DFT results

crystal	symmetry	system	theory	remark	result	measured
Bi2Te3-type indium(III) telluride	-	in the Sb2Te3 lattice	rev-vdW-DF2	-	density of states within about 0.2 eV of the Fermi energy 0.389 states/eV per atom	-
CdHgZn3Te5	Cm	+3% uniaxial strain along [001], other dimensions held	DFT (PBEsol)	-	⟨dNN⟩ 2.692 Å; shortest Hg–neighbor distance in the first coordination shell 2.830 Å; longest Hg–neighbour distance in the first coordination sphere 2.836 Å	-
WRuN	P4/nmm	+2.4% strain applied along the [100] axis	DFT (r2SCAN)	-	volume per atom 11.6 Å³/atom	-
Al4TeSeS2	P3m1	-	PET-OMAD-S+D3(BJ) (machine-learned potential)	-	volume per atom 23.0 Å³/atom	-
Li2MnV3O8	R3m	pressurized to 4 GPa	DFT (PBE)	doubtful: the gap is so narrow that the bands may be inverted	direction-averaged hole mass mh (harmonic mean) 2.183 m_e	-
rock-salt lithium chloride	Fm-3m	(110) in-plane biaxial strain of +0.8%	PET-OMAD-S (machine-learned potential)	-	volume per atom 16.4 Å³/atom	unstrained LiCl (Fm-3m): volume 17.00 Å³/atom (diffraction)
AlB3N2As2	R3m	-	PET-OMat-S (machine-learned potential)	-	volume per atom 11.2 Å³/atom	-
Al4As3Sb	Cm	-	GW (G₀W₀@PBE)	-	calculated Eg^dir 1.811 eV	-
bismuth antimonate	Cmmm	pressurized to 12 GPa	HSE06@PBE	-	calculated energy band gap 1.85 eV	-
TaVMoO8	Cm	(100) in-plane biaxial strain of -1.5%	WC	-	calculated Eg^dir 1.512 eV	-
MnP-type NiSi	Pnma	-	DFT (PBEsol)	-	ρ 6.102 g/cm³; ⟨dNN⟩ 2.265 Å; a-axis length 5.117 Å; length of lattice vector b 3.353 Å; unit-cell edge length c 5.506 Å; average Ni-site bond length (10 nearest neighbors) 2.460 Å	density 5.99 g/cm³, a = 5.186, b = 3.331 Å (orthorhombic Pnma, Pnma setting, powder XRD, on the paper's own axes)
SnGe2Si3N8	Pm	-	optB88-vdW	doubtful: it includes the strain energy of another functional's geometry	formation enthalpy -0.51 eV/atom	-
2H-WSe2	P63/mmc	+3.6% biaxial strain in the (0001) plane	optB88-vdW	-	calculated Eg^dir 1.099 eV	unstrained WSe2 (P63/mmc): smallest direct gap 1.62 eV (spectroscopic ellipsometry)
Ge3Si3C2	Pmm2	(001) in-plane biaxial strain of +2.4%	GFN1-xTB (tight binding)	-	density of states within about 0.4 eV of the Fermi energy 0.126 states/eV per atom	-
titanium dioxide-II	-	-1.5% biaxial strain parallel to (001), zero out-of-plane strain	DFT (PBEsol)	-	ΔE vs. the undeformed cell 7.788 meV/atom; average of the two in-plane principal stresses (tension taken as positive) -7.956 GPa	-
InGaAsSb	R3m	-	DFT (PBE)	doubtful: it includes the strain energy of another functional's geometry	formation enthalpy -0.13 eV/atom	-
PbSi6C7	R3m	(0001) in-plane biaxial strain of -0.5%	DFT (PBEsol)	-	volume per atom 11.2 Å³/atom	-
MoReS4	P-3m1	-	PBE+D3(BJ)	-	volume per atom 17.0 Å³/atom	-
simple cubic antimony	-	pressurized to 4 GPa	DFT-LDA	doubtful	density of states within about 0.2 eV of the Fermi energy 0.439 states/eV per atom	-
BiInSe2Te	-	2D sheet, ε_biax = -1% in plane	DFT (PBEsol)	-	ΔE vs. the undeformed cell 1.962 meV/atom; mean in-plane stress (σxx + σyy)/2 (negative in compression) -0.910 N/m	-
RuFe2Ni	P4/mmm	+3% strain applied along the [001] axis	DFT (PBE)	-	magnetic moment per atom 1.38 μ_B/atom	-
Ag2PdSn	P3m1	-	DFT (r2SCAN)	-	formation enthalpy -0.01 eV/atom	-
TaNbAsP	Imm2	+1.5% biaxial strain in the (001) plane, other dimensions held	MACE-MPA-0 (machine-learned potential)	-	ΔE vs. the undeformed cell 10.91 meV/atom; average of the two in-plane principal stresses (tension taken as positive) 6.674 GPa	-
SrZnSbF	P4/nmm	-	DFT (PBEsol)	-	ρ 5.789 g/cm³; ⟨dNN⟩ 2.601 Å; a-axis length 4.264 Å; unit-cell edge length c 9.268 Å; average Sb-site bond length (4 nearest neighbors) 2.709 Å	-